AgInSiS4 (I-4) was studied in mBEEF, where its volume equals 24 Å³ per atom.

δ′-niobium mononitride (P63/mmc) (uniaxially strained by +1.6% along [0001]) was studied in r2SCAN+rVV10, where its volume equals 11 Å³ per atom. In the lab, unstrained NbN (P63/mmc) shows a volume of 10.55 Å³/atom (diffraction).